First-principles data

At the r²SCAN+D3(BJ) level, CH3GeNO (Pnma, No. 62) (pressurized to 4 GPa) shows a theoretical smallest direct gap of 5.537 eV.

At the r²SCAN+D3(BJ) level, C5H6N2O5 (P-1, No. 2) shows a theoretical smallest direct gap of 2.916 eV.

According to r2SCAN, ordered VTa0.5Nb0.5O4 (Cmm2, No. 35) (antiferromagnetic order between adjacent (110) planes) has a theoretical smallest direct gap of 0.548 eV.

At the HSE06 level, ordered Hg0.125Cd0.375Zn0.5Te (R3m, No. 160) (strained +3.6% in shear between [0001] and [1-100]) shows a theoretical smallest direct gap of 1.323 eV, an energy relative to the unstrained cell of 2.232 meV/atom and a shear stress of 0.614 GPa.

In experiments on unstrained CdGeAs2 (I-42d), the band gap is 0.57 eV. According to HSE06, chalcopyrite CdGeAs2 (I-42d, No. 122) (-1.5% (110) biaxial strain) has a theoretical smallest direct gap of 0.616 eV.

At the evGW0@r²SCAN level, C2H2N2O (Pnma, No. 62) (pressurized to 4 GPa) shows a theoretical smallest direct gap of 7.207 eV.

Experiment gives Sn2TiO4 (P42/mbc) a band gap of 1.5 eV (powder, surface photovoltage spectroscopy). At the AM05 level, Sn2TiO4 (P42/mbc, No. 135) shows a theoretical smallest direct gap of 1.086 eV.

At the B3LYP level, C14H12Cl6Si2 (P-1) (+1.5% biaxial strain in the (001) plane) shows a theoretical smallest direct gap of 5.633 eV.

At the TASK level, BaAl2ZrO6 (P4/mmm) shows a theoretical smallest direct gap of 3.033 eV.

At the HSE06+D3(BJ) level, C18H16N4O2 (P-1, No. 2) (pressurized to 6 GPa) shows a theoretical smallest direct gap of 2.344 eV.

According to DSH, C6H3I3 (P212121, No. 19) (pressurized to 3 GPa) has a theoretical smallest direct gap of 4.396 eV.

According to DD-r²SCANH, BaMgLa2O5 (Immm, No. 71) has a theoretical smallest direct gap of 5.000 eV.

Measurements on unstrained MgSiP2 (chalcopyrite, I-42d) find a band gap of 2.34 eV (UV-vis-NIR transmittance). At the HSE06 level, chalcopyrite MgSiP2 (I-42d) (-4.5% uniaxial strain along [110]) shows a theoretical smallest direct gap of 2.115 eV, a hole mass (harmonic mean over directions) of 0.439 m_e, an energy relative to the unstrained cell of 12.46 meV/atom and a uniaxial stress, positive in tension of -4.303 GPa.

At the HSE06+D3 level, IrSeF (P3m1, No. 156) (in the unit cell of IrSF) shows a theoretical smallest direct gap of 3.039 eV, a shear modulus (Hill average) of 32.00 GPa, a Young's modulus (Hill average) of 83.98 GPa, an elastic constant C11 of 199.6 GPa, an elastic constant C12 of 79.58 GPa and an elastic constant C13 of 45.83 GPa.

At the r²SCAN+D3(BJ) level, C7H6P2 (P21) shows a theoretical smallest direct gap of 2.503 eV.

At the PBEsol0 level, Ba2TiSnO6 (P4/mmm, No. 123) shows a theoretical smallest direct gap of 5.199 eV.